Calculated properties

Q: What does PBEsol give for tetragonal LaYSc2O6 (I-42m) (+1% equibiaxial strain in (110))?
A: The lattice constant a is 5.594 Å, the lattice constant c is 8.091 Å, the density is 5.429 g/cm³, the mean distance to the nearest neighbour is 2.125 Å, the shortest distance from O to its first shell of neighbours is 2.022 Å and the longest distance from O to its first shell of neighbours is 2.094 Å.

Q: What does PBEsol give for NbVO4 (I41md) (-3% uniaxial strain along [001])?
A: The lattice constant a is 6.684 Å, the lattice constant c is 5.711 Å, the density is 5.412 g/cm³, the mean distance to the nearest neighbour is 1.947 Å, the shortest distance from V to its first shell of neighbours is 1.948 Å and the longest distance from V to its first shell of neighbours is 1.980 Å.

Task: estimate the r²SCAN result for tetragonal CaMgNH (I-4m2).
Answer: lattice constant a 4.640 Å, lattice constant c 9.921 Å, density 2.469 g/cm³ and mean distance to the nearest neighbour 2.248 Å

Q: What does PBE+D3(BJ) give for HfPd2Te4Se2 (P3m1) (+0.8% biaxial strain in the (0001) plane)?
A: The lattice constant a is 3.925 Å, the lattice constant c is 16.25 Å, the density is 8.116 g/cm³, the mean distance to the nearest neighbour is 2.696 Å, the shortest distance from Hf to its first shell of neighbours is 2.874 Å and the longest distance from Hf to its first shell of neighbours is 2.883 Å.

Q: What does PBE give for rhombohedral SrLi4CTe (R3m) (pressurized to 9 GPa)?
A: The lattice constant a is 4.003 Å, the lattice constant c is 22.66 Å, the density is 4.040 g/cm³, the mean distance to the nearest neighbour is 2.326 Å, the shortest distance from Sr to its first shell of neighbours is 2.597 Å and the longest distance from Sr to its first shell of neighbours is 3.244 Å.

Q: What does PBE give for hexagonal RbVCl3 (P63/mmc) (+2.25% equibiaxial strain in (0001))?
A: The lattice constant a is 7.303 Å, the lattice constant c is 6.208 Å, the density is 2.811 g/cm³, the mean distance to the nearest neighbour is 2.727 Å, the shortest distance from Rb to its first shell of neighbours is 3.655 Å and the longest distance from Rb to its first shell of neighbours is 3.841 Å.
Measurements on unstrained RbVCl3 (P63/mmc) find a = 7.051, c = 5.985 Å (diffraction).

Q: What does PBEsol give for CoPdGe2 (P21)?
A: The lattice constant a is 4.760 Å, the lattice constant b is 4.726 Å, the lattice constant c is 4.917 Å, the density is 9.326 g/cm³, the mean distance to the nearest neighbour is 2.388 Å and the β of the conventional cell is 90.00 °.

Task: estimate the PBE+U result for Gd2Rh5C4 (Fmmm).
Answer: lattice constant a 5.332 Å, lattice constant b 10.36 Å and lattice constant c 10.70 Å

Q: What does PBEsol give for trigonal ordered In0.5Al0.5Sb (P3m1) (-1% equibiaxial strain in (0001))?
A: The lattice constant a is 4.425 Å, the lattice constant c is 7.402 Å, the density is 5.097 g/cm³, the mean distance to the nearest neighbour is 2.701 Å, the shortest distance from Sb to its first shell of neighbours is 2.671 Å and the longest distance from Sb to its first shell of neighbours is 2.818 Å.

Task: estimate the r²SCAN result for SrAl2SnO6 (I-42m).
Answer: lattice constant a 5.282 Å, lattice constant c 7.402 Å, density 5.730 g/cm³, mean distance to the nearest neighbour 1.981 Å, shortest distance from O to its first shell of neighbours 1.850 Å and longest distance from O to its first shell of neighbours 2.099 Å

Task: estimate the PBE+U result for monoclinic GdIrIn4 (P21/m).
Answer: lattice constant a 4.451 Å, lattice constant b 7.622 Å, lattice constant c 8.637 Å and β of the conventional cell 104.9 °

Task: estimate the PBE+U result for orthorhombic Eu2Sn3Ge4 (Cmce).
Answer: lattice constant a 6.637 Å, lattice constant b 15.91 Å and lattice constant c 8.819 Å

Task: estimate the PBEsol result for Ga3N2P (P3m1).
Answer: lattice constant a 3.383 Å, lattice constant c 16.93 Å, density 5.308 g/cm³ and mean distance to the nearest neighbour 2.013 Å

Task: estimate the PBEsol result for Al2AsSb (P-4m2) (+1% uniaxial strain along [110]).
Answer: lattice constant a 4.198 Å, lattice constant c 5.898 Å, density 4.004 g/cm³, mean distance to the nearest neighbour 2.535 Å, shortest distance from Sb to its first shell of neighbours 2.630 Å and longest distance from Sb to its first shell of neighbours 2.630 Å

Task: estimate the PBE result for Hf2MoMnAl2 (Amm2) (+2% biaxial strain in the (010) plane).
Answer: lattice constant a 8.784 Å, lattice constant b 5.176 Å, lattice constant c 9.085 Å, density 9.035 g/cm³, mean distance to the nearest neighbour 2.715 Å and shortest distance from Mo to its first shell of neighbours 2.507 Å

Task: estimate the LDA result for orthorhombic PtPdSi2 (Pmn21) (-2% equibiaxial strain in (001)).
Answer: lattice constant a 3.456 Å, lattice constant b 5.431 Å, lattice constant c 6.082 Å, density 10.41 g/cm³, mean distance to the nearest neighbour 2.403 Å and shortest distance from Pd to its first shell of neighbours 2.398 Å

Task: estimate the PBEsol result for rhombohedral Sb (R-3m) (+1.5% equibiaxial strain in (0001)).
Answer: lattice constant a 4.389 Å, lattice constant c 10.87 Å, density 6.691 g/cm³, mean distance to the nearest neighbour 2.951 Å, shortest distance from Sb to its first shell of neighbours 2.951 Å and longest distance from Sb to its first shell of neighbours 3.298 Å
Experimentally, unstrained Sb (R-3m) has a density of 6.69 g/cm³ (300 K). Experimentally, unstrained Sb (trigonal, R-3m) has a = 4.31 Å.

Task: estimate the r²SCAN result for orthorhombic TaReS2Te2 (Imm2) (+3% equibiaxial strain in (010)).
Answer: lattice constant a 7.309 Å, lattice constant b 7.368 Å, lattice constant c 10.60 Å, density 7.990 g/cm³, mean distance to the nearest neighbour 2.525 Å and shortest distance from Ta to its first shell of neighbours 2.367 Å

Task: estimate the r²SCAN result for HfMoN2 (P-6m2) (at 15 GPa).
Answer: lattice constant a 2.900 Å, lattice constant c 5.728 Å, density 12.04 g/cm³, mean distance to the nearest neighbour 2.172 Å, shortest distance from Hf to its first shell of neighbours 2.269 Å and longest distance from Hf to its first shell of neighbours 2.269 Å

Q: What does PBE give for orthorhombic Ag2CuSn (Pmm2) (+1% equibiaxial strain in (001))?
A: The lattice constant a is 4.765 Å, the lattice constant b is 6.047 Å, the lattice constant c is 5.017 Å, the density is 9.143 g/cm³, the mean distance to the nearest neighbour is 2.871 Å and the shortest distance from Cu to its first shell of neighbours is 2.883 Å.

Q: What does LDA give for TiNiAl (Amm2) (+2% uniaxial strain along [010])?
A: The lattice constant a is 7.774 Å, the lattice constant b is 5.026 Å, the lattice constant c is 8.222 Å, the density is 5.523 g/cm³, the mean distance to the nearest neighbour is 2.446 Å and the shortest distance from Ni to its first shell of neighbours is 2.337 Å.

Task: estimate the PBE result for CdCr2S4 thiospinel.
Answer: lattice constant a 10.31 Å, density 4.177 g/cm³, mean distance to the nearest neighbour 2.437 Å, shortest distance from Cd to its first shell of neighbours 2.519 Å and longest distance from Cd to its first shell of neighbours 2.519 Å
As measured, it has a = 10.21 Å (spinel) and a density of 4.259 g/cm³ (spinel, theoretical density of fully dense material).

Q: What does r²SCAN give for orthorhombic ZrSnSe4 (Cmmm)?
A: The lattice constant a is 9.005 Å, the lattice constant b is 9.155 Å, the lattice constant c is 3.942 Å, the density is 5.373 g/cm³ and the mean distance to the nearest neighbour is 2.654 Å.

Q: What does PBE give for orthorhombic ordered Si0.5Ge0.5 (Imm2) (-2% equibiaxial strain in (001))?
A: The lattice constant a is 3.874 Å, the lattice constant b is 12.79 Å, the lattice constant c is 6.909 Å, the density is 3.908 g/cm³, the mean distance to the nearest neighbour is 2.385 Å and the shortest distance from Si to its first shell of neighbours is 2.364 Å.